First-principles data

MVS gives La2In3AgS8 [Imm2, #44] a m_h* (harmonic average over directions) of 1.263 m_0.
PBEsol gives In4Al2P3Sb3 [P3m1, #156] (+0.8% [11-20] uniaxial strain) a ΔE vs. the undeformed cell of 0.286 meV per atom and an axial stress under uniaxial loading (tensile positive) of 0.504 GPa.
HISS+SOC gives TiPtS3Se [P3m1] (+1.6% biaxial strain in the (0001) plane, other dimensions held) a computed VBM–CBM gap of 0.82 eV.
PBEsol gives Cr2CoAl3 [P4/mmm, #123] (remark: not the ground state) a V/N of 12.7 Å³/atom.
r2SCAN gives rhombohedral Sb [R-3m] (+2.25% shear strain between [1-100] and [0001]) (remark: without LO-TO splitting) a highest Γ-point phonon frequency of 158 1/cm. Measurements on unstrained Sb (rhombohedral beta-antimony, R-3m) find a highest zone-centre phonon of 150.1 cm⁻¹ (Raman microscopy).
PBEsol predicts that alpha-PbO2-type SnO2 [Pbcn] (+2.4% biaxial strain in the (001) plane) has a computed VBM–CBM gap of 0.97 eV. Experiment gives SnO2 (Pbcn) a band gap of 3.74 eV (film, optical transmission).
PBEsol predicts that YBiO4 [I41/amd, #141] has a V/N of 15.4 Å³/atom.
PBEsol predicts that ScTlSSe [P-6m2, #187] (remark: without LO-TO splitting) has a highest Γ-point phonon frequency of 329 1/cm.
r2SCAN+SOC gives CaYRh2 [Fm-3m, #225] (same cell size and shape as CaYPt2) a near-Fermi-level density of states (DOS, window half-width ≈ 0.2 eV) of 0.369 states/eV per atom and a ⟨v_F⟩ of 7.879 10⁵ m/s.
LDA predicts that Y4Te3S4 [C2/m] (remark: doubtful) has a m_h* (harmonic average over directions) of 0.537 m_0.
r2SCAN gives SrRhF6 [R-3, #148] (same cell size and shape as CaRhF6) (remark: without LO-TO splitting) a highest Γ-point phonon frequency of 605 1/cm.
PBEsol predicts that zinc-blende cadmium telluride (+1% uniaxial deformation along [111], cell otherwise fixed) has a ΔE vs. the undeformed cell of 0.696 meV per atom and an axial stress under uniaxial loading (tensile positive) of 0.673 GPa.
PBEsol predicts that V5Sn [Cmmm, #65] (remark: without LO-TO splitting) has a highest Γ-point phonon frequency of 336 1/cm.
r2SCAN gives AgSbTe [C2/m, #12] a minimum optical phonon frequency ω_min at the Γ point (imaginary modes negative) of 12.14 1/cm.
PET-OMAD-S (machine-learned potential) predicts that indium arsenate [I41/amd, #141] (remark: without LO-TO splitting) has a highest Γ-point phonon frequency of 851 1/cm.
PBEsol gives Pb2SeTe [P4/nmm] (+1.6% biaxial strain in the (001) plane) a minimum optical phonon frequency ω_min at the Γ point (imaginary modes negative) of -43.29 1/cm.
PET-OMat-S (machine-learned potential) gives Cu2C [Fm-3m, #225] (remark: without LO-TO splitting) a highest Γ-point phonon frequency of 334 1/cm.
SG4 gives SbNbO4 [Cmc21, #36] (biaxially strained by -0.8% in the (001) plane) a V/N of 13.6 Å³/atom. Measurements on unstrained SbNbO4 (Pna21) find a volume of 13.47 Å³/atom (diffraction).
PBEsol predicts that Cs2CdHgSb2 [P-6m2, #187] (same cell size and shape as Rb2CdHgSb2) has a computed VBM–CBM gap of 0.00 eV.
LDA predicts that ZrGa [P4/mmm, #123] (same cell size and shape as ZrAl) has a near-Fermi-level density of states (DOS, window half-width ≈ 0.2 eV) of 0.656 states/eV per atom and a ⟨v_F⟩ of 5.542 10⁵ m/s.
HISS+SOC predicts that ditungsten nitride [R-3m, #166] (external pressure of 8 GPa) has a near-Fermi-level density of states (DOS, window half-width ≈ 0.2 eV) of 0.428 states/eV per atom and a ⟨v_F⟩ of 4.578 10⁵ m/s.
PET-OMAD-S (machine-learned potential) predicts that MoPt2 [Immm] has a V/N of 14.9 Å³/atom. In experiments on it, the volume is 14.77 Å³/atom (diffraction).
r2SCAN predicts that LaMn2SbAs [Cmcm, #63] (remark: doubtful; without LO-TO splitting) has a highest Γ-point phonon frequency of 223 1/cm.
r2SCAN+D3(BJ) gives Bi2STeF2 [P3m1] (remark: without LO-TO splitting) a highest Γ-point phonon frequency of 265 1/cm.
r2SCAN predicts that CdHg3S3Se [R3m] (remark: without LO-TO splitting) has a highest Γ-point phonon frequency of 278 1/cm.
PBEsol predicts that stannite-type copper manganese tin sulfide (+1.5% biaxial strain in (110), no Poisson relaxation) has a minimum optical phonon frequency ω_min at the Γ point (imaginary modes negative) of 74.49 1/cm.
mBEEF gives cesium hexafluorozirconate [P-3m1, #164] a computed VBM–CBM gap of 7.65 eV.
PBEsol gives Ti3Mo2Pt [P4/mmm, #123] a minimum optical phonon frequency ω_min at the Γ point (imaginary modes negative) of 69.50 1/cm.
r2SCAN predicts that KY2NbO6 [R3, #146] has a mass per unit volume of 4.595 g/cm³, an average nearest-neighbour interatomic distance of 2.104 angstrom, a lattice parameter a of 5.746 angstrom, a lattice parameter c of 15.39 angstrom and a mean distance d_avg of the 6 nearest atoms from the Y site of 2.280 angstrom.
PBEsol gives RhSn2 [Fm-3m, #225] (same cell size and shape as PtSn2) a near-Fermi-level density of states (DOS, window half-width ≈ 0.2 eV) of 0.428 states/eV per atom and a ⟨v_F⟩ of 7.846 10⁵ m/s.
LDA predicts that SrCa3Cu [Pm-3m, #221] has a formation energy of -0.01 eV per atom.
LDA gives CdZn3S2Te2 [Pm, #6] a m_h* (harmonic average over directions) of 0.212 m_0.